DFT results

According to GGA-PBE, Sn2Ni3Au2 (space group C2/m, No. 12) (-0.75% strain applied along the [001] axis) has a volume of 17.5 Å³ per atom.

According to GGA-PBE, Al2Ga (space group P-3m1, No. 164) has a volume of 17.1 Å³ per atom.

At the GGA-PBEsol level, ZnMg2O3 (space group C2/m, No. 12) (biaxial ε_∥ = -3%, (001) plane) shows a volume of 9.1 Å³ per atom.

At the r²SCAN level, InAg2SbO5 (space group P4mm, No. 99) shows a volume of 14.4 Å³ per atom.

According to GGA-PBE, Sn2CuAgNi4 (space group R-3m, No. 166) (+2.25% strain applied along the [0001] axis) has a volume of 14.5 Å³ per atom.

According to PET-OMat-S (machine-learned potential), NbMoN2 (space group P3m1, No. 156) (10 GPa) has a volume of 12.2 Å³ per atom.

According to rVV10, PbBr2 (space group P3m1, No. 156) has a volume of 35.5 Å³ per atom. As measured, PbBr2 (Pnma) has a volume of 30.34 Å³/atom (diffraction).

According to MACE-MPA-0 (machine-learned potential), LaYAl2O6 (space group R32) (-1.2% biaxial strain in the (0001) plane) has a volume of 10.6 Å³ per atom.

According to PBE+D3(BJ), ZrHf3S5Se3 (space group Cm, No. 8) has a volume of 22.8 Å³ per atom.

At the SevenNet-l3i5 (machine-learned potential) level, Al5CoNbTi (space group P4/mmm, No. 123) shows a volume of 15.3 Å³ per atom.

According to MACE-MPA-0+D3(BJ) (machine-learned potential), GeSiO4 (space group I41md) has a volume of 8.7 Å³ per atom.

At the GGA-PBEsol level, GaAl2Au3Se6 (space group Cm, No. 8) shows a volume of 24.9 Å³ per atom.

According to GGA-PBEsol, MoIn2O6 (space group P-31m, No. 162) has a volume of 11.8 Å³ per atom.

At the GGA-PBEsol level, YH3 (space group Pm-3m, No. 221) shows a volume of 18.7 Å³ per atom. In experiments on YH3 (P-3c1), the volume is 9.57 Å³/atom (diffraction).

According to GGA-PBE, MoTi3Si3Ge (space group Pm, No. 6) (biaxial ε_∥ = +1.5%, (001) plane) has a volume of 15.2 Å³ per atom.

At the rSCAN level, Al (space group Fm-3m, No. 225) shows a volume of 15.9 Å³ per atom. When it is measured, the volume is 16.60 Å³/atom (diffraction).

According to GGA-PBEsol, SnZn2Hg (space group F-43m, No. 216) has a volume of 20.2 Å³ per atom.

According to PET-OMat-S (machine-learned potential), beta-Ge3N4 (space group P63/m, No. 176) has a volume of 12.7 Å³ per atom.

According to optB88-vdW, Pt3WTe8 (space group Imm2, No. 44) has a volume of 28.3 Å³ per atom.

At the GFN1-xTB (tight binding) level, ordered CuCl0.75Br0.25 (space group P3m1, No. 156) (-1.2% strain applied along the [1-100] axis) shows a volume of 21.7 Å³ per atom.

At the GGA-PBE level, half-Heusler LuNiSb (space group F-43m) shows a volume of 20.7 Å³ per atom. As measured, LuNiSb (F-43m) has a volume of 20.04 Å³/atom (diffraction).

According to r²SCAN, ordered Hf0.25Ti0.75Si (space group Pm, No. 6) (30% unlike-species pairs, Pm ordering) has a volume of 15.3 Å³ per atom.

According to GGA-PBE, MoW2Si6 (space group C222, No. 21) has a volume of 13.6 Å³ per atom.

According to r²SCAN, Cd2TeSe (space group Cm) has a volume of 32.0 Å³ per atom.

At the GGA-PBE level, Fe4TaSc (space group P63mc, No. 186) shows a volume of 13.6 Å³ per atom.

At the GGA-PBE level, TiSrO3 (space group P4mm, No. 99) shows a volume of 12.3 Å³ per atom. In experiments on TiSrO3 (Pm-3m), the volume is 11.91 Å³/atom (diffraction).

At the PET-OMat-S (machine-learned potential) level, AgZn2GaO4 (space group P2/m) shows a volume of 11.8 Å³ per atom.

At the SevenNet-l3i5+D3(BJ) (machine-learned potential) level, As2Se3 (space group C2/m, No. 12) shows a volume of 23.1 Å³ per atom. In experiments on it, the volume is 23.13 Å³/atom (diffraction).

At the revPBE level, BC8 Sn shows a volume of 34.6 Å³ per atom. Experimentally, Sn (I41/amd) has a volume of 27.05 Å³/atom (diffraction).

According to PET-OMat-S (machine-learned potential), Ru4GeSi3 (space group R3) (-2.4% uniaxial strain along [0001]) has a volume of 13.4 Å³ per atom.

According to rigid-ion Morse (force field), theta-Al2O3 (space group C2/m, No. 12) has a volume of 8.9 Å³ per atom. In the lab, it shows a volume of 9.37 Å³/atom (diffraction).

At the MACE-MPA-0 (machine-learned potential) level, Si5CGe4 (space group R3m, No. 160) (-2% strain applied along the [0001] axis) shows a volume of 19.4 Å³ per atom.